| crystal | symmetry | case | theory | volume per atom [A^3/atom] | expt. |
|---|---|---|---|---|---|
| ZnGaSnAs$_3$ | Imm2, orthorhombic | - | r2SCAN+rVV10 | 24 | - |
| Lu$_4$Sc$_2$Hf$_4$C$_8$Bi | P2/m, monoclinic | - | r²SCAN | 16 | - |
| Ac$_4$TeS$_5$ | Cc, monoclinic | - | r2SCAN+rVV10 | 29 | - |
| La$_4$Os$_{12}$Ir$_3$As$_{49}$ | R3, rhombohedral | - | r²SCAN | 19 | - |
| Ca$_{23}$ZrW$_7$PoO$_{48}$ | P$\bar{1}$, triclinic | - | r2SCANh | 13 | - |
| ScFe$_6$Sn$_6$ | P6/mmm, hexagonal | - | r²SCAN | 17 | - |
| Ta$_4$C$_3$N | Pm$\bar{3}$m, cubic | - | GGA-PBEsol | 11 | - |
| KWO$_3$ | Pm$\bar{3}$m, cubic | - | r²SCAN | 12 | - |
| Hf$_4$O$_7$(CO$_3$) | P$\bar{1}$, triclinic | - | r²SCAN | 11 | - |
| Hg$_2$(BF$_4$)F$_3$ | R$\bar{3}$m, rhombohedral | - | HSE06+D3 | 16 | - |
| Ba2BiInS5 | Pnma | - | r2SCAN+rVV10 | 28 | Ba2BiInS5 (Cmc21): volume 27.36 Å³/atom (293 K, diffraction) |
| HfGaSn | Cmcm, orthorhombic | non-spin-polarized | r²SCAN | 20 | - |
| MgTi$_3$C$_2$N$_2$ | P6$_3$/mmc, hexagonal | non-spin-polarized | r²SCAN | 10 | - |
| ZnTeO$_4$ | P4/m, tetragonal | - | r²SCAN | 14 | - |
| RbCu(SH)$_2$ | C2, monoclinic | - | r²SCAN | 23 | - |
| TiSiO2F4 | Cmme | - | HSE | 19 | - |